Computed values

When tetragonal BaPt2Al2 [I4/mmm] is calculated with r2SCAN meta-GGA, the shear modulus is 24.6 GPa, the elastic modulus (E) is 64.2 GPa, the Poisson's ratio is 0.30, the calculated density is 8.90 g/cm³, the incompressibility K is 48.9 GPa and the A^U is 1.5.
When triclinic GaAl2B28 [P1] is calculated with r2SCAN meta-GGA, the shear modulus is 169 GPa, the elastic modulus (E) is 389 GPa, the Poisson's ratio is 0.15, the calculated density is 2.90 g/cm³, the incompressibility K is 182 GPa and the A^U is 0.48.
When MoN (P63mc) is measured, the shear modulus is 190 GPa (ultrasonic sound velocities). When MoN (hexagonal) is measured, the density is 9.2 g/cm³ (298 K). When MoN (δ, hexagonal) is measured, the bulk modulus is 345 GPa. When MoN [P63/mmc] is calculated with r2SCAN meta-GGA, the shear modulus is 225 GPa, the elastic modulus (E) is 563 GPa, the Poisson's ratio is 0.25, the calculated density is 9.14 g/cm³, the incompressibility K is 371 GPa and the A^U is 0.04.
We ran r2SCAN meta-GGA on cubic PdPtAgSn [F-43m] and found that its shear modulus is 20.9 GPa, its elastic modulus (E) is 60.0 GPa, its Poisson's ratio is 0.44, its calculated density is 13 g/cm³, its incompressibility K is 159 GPa and its A^U is 52.
When MnNi4Zn3 [R-3m] is calculated with r2SCAN meta-GGA, the shear modulus is 67.4 GPa, the elastic modulus (E) is 178 GPa, the Poisson's ratio is 0.32, the calculated density is 8.58 g/cm³, the incompressibility K is 164 GPa and the A^U is 3.4.
We ran r2SCAN+rVV10 on tetragonal La2AsS [P4/mmm] and found that its shear modulus is 45.8 GPa, its elastic modulus (E) is 115 GPa, its Poisson's ratio is 0.26, its calculated density is 5.84 g/cm³, its incompressibility K is 79.2 GPa and its A^U is 1.3.
When tetragonal La2Ir4SnSb3 [P-4m2] is calculated with r2SCAN meta-GGA, the shear modulus is 37.0 GPa, the elastic modulus (E) is 102 GPa, the Poisson's ratio is 0.38, the calculated density is 11.7 g/cm³, the incompressibility K is 141 GPa and the A^U is 0.50.
We ran r2SCAN+rVV10 on triclinic C9H9CuIN3 [P-1] and found that its shear modulus is 5.7 GPa, its elastic modulus (E) is 15.1 GPa, its Poisson's ratio is 0.31, its calculated density is 2.31 g/cm³, its incompressibility K is 12.5 GPa and its A^U is 3.1.